First-principles data

When Mg3Sn3S2Se4 in P-3m1, No. 164 is calculated with DFT (r2SCAN), the average DOS within approximately ±0.4 eV of the Fermi level is 0.099 states/eV per atom.
We ran HISS on Nb3MoCN2 in Imm2 and found that its volume per atom is 11 Å³/atom.
When CsSnSb in P3m1 is calculated with DFT (PBEsol), the Debye temperature from elastic constants is 149.5 K.
We ran PET-OMat-S (machine-learned potential) on TiNbAl2 in P4/mmm, No. 123 and found that its isotropic shear modulus μ (Hill approximation) is 64.60 GPa, its aggregate Young's modulus Y (VRH) is 166.3 GPa, its c11 is 177.5 GPa, its c12 is 138.8 GPa, its c13 is 88.66 GPa and its c33 is 187.7 GPa.
We ran PET-MAD-S 1.6+D3(BJ) (machine-learned potential) on RbAuS2 in P4/mbm, No. 127 and found that its volume per atom is 26 Å³/atom.
When LaYO3 in P-3m1 is calculated with evGW@r2SCAN, the theoretical direct gap Eg,dir is 6.232 eV.
When InGaAsSb in P4mm, No. 99 (-0.75% (001) biaxial strain) is calculated with r2SCAN+SOC, the average DOS within approximately ±0.2 eV of the Fermi level is 0.339 states/eV per atom, the average Fermi velocity is 8.431 10⁵ m/s, the E(ε) − E(0) is 1.069 meV/atom and the average of the two in-plane principal stresses (tension taken as positive) is -0.805 GPa.
When Ti4Fe in I4/m, No. 87 (+0.8% (001) biaxial strain) is calculated with MACE-MPA-0 (machine-learned potential) (remark: without LO-TO splitting), the highest-frequency Γ mode without LO–TO splitting is 224 1/cm.
When AgAsO3 in C2/m, No. 12 is calculated with GAM, the volume per atom is 13 Å³/atom. Experiment gives AgAsO3 (Pca21) a volume of 13.57 Å³/atom (diffraction).
When ZrTe2 in R-3m is calculated with vdW-DF3-opt1, the theoretical band gap is 0.0 eV.
When Ba2Zn2SiAl in P-6m2, No. 187 is calculated with PET-MAD-S 1.6 (machine-learned potential), the minimum optical phonon frequency ω_min at the Γ point (imaginary modes negative) is 64.31 1/cm.
When NaAlPb2O6 in R3 is calculated with DFT (PBEsol), the formation energy is -1.6 eV per atom.
We ran DFT (PBEsol) on Sr2NiCuSb2 in P-6m2 and found that its average DOS within approximately ±0.2 eV of the Fermi level is 0.562 states/eV per atom, its isotropic shear modulus μ (Hill approximation) is 30.75 GPa, its aggregate Young's modulus Y (VRH) is 78.50 GPa, its c11 is 120.2 GPa, its c12 is 61.59 GPa and its c13 is 30.06 GPa.
We ran MACE-MPA-0 (machine-learned potential) on ordered Sn0.125Ge0.125Si0.75 in Cm, No. 8 and found that its maximum zone-centre vibrational frequency of the computational cell is 428.4 1/cm and its formation energy referenced to the C2/m phases of SnSi3 and GeSi3 is 0.907 meV/atom.
We ran LDA+U on FeHfF6 in R-3m, No. 166 and found that its largest atomic spin magnetic moment is 3.717 μ_B.
We ran DFT-LDA on TaWV2S8 in Pmm2 (+1.6% biaxial strain in the (010) plane) and found that its theoretical band gap is 0.0 eV.
When W3S8O in Cmmm, No. 65 (at 4 GPa) is calculated with DFT (r2SCAN), the a-axis length is 8.951 Å, the cell parameter along the b axis is 15.44 Å, the c is 4.368 Å, the mass density is 4.532 g/cm3, the average distance from each atom to its closest neighbor is 2.244 Å and the smallest first-neighbour distance of oxygen is 2.184 Å.
We ran hybrid DFT (HSE06) on CsRbAgSb in Ama2, No. 40 and found that its theoretical band gap is 1.7 eV.
We ran MS-B86bl on CsHgInF6 in P312, No. 149 and found that its volume per atom is 23 Å³/atom.
When A15 Ti3Au is calculated with hybrid DFT (HSE06) (remark: doubtful: it includes the strain energy of another functional's geometry), the formation energy is -0.3 eV per atom.
We ran DFT (PBEsol) on MgCdHg3S5 in R3m, No. 160 and found that its bulk modulus B is 60 GPa.
When LaEuPd6Au4 in Immm, No. 71 is calculated with DFT (PBEsol), the average DOS within approximately ±0.4 eV of the Fermi level is 1.163 states/eV per atom, the spin polarization near the Fermi level is 58.78 %, the isotropic shear modulus μ (Hill approximation) is 55.96 GPa, the aggregate Young's modulus Y (VRH) is 147.9 GPa, the largest atomic spin magnetic moment is 6.691 μ_B and the Poisson's ratio from the Hill-averaged bulk and shear moduli is 0.322.
We ran mBEEF on InVO4 in Pnc2, No. 30 and found that its theoretical band gap is 2.5 eV.
We ran DFT (PBEsol) on TiRh4 in I4/m and found that its bulk resistivity at room temperature is 25 uOhm cm.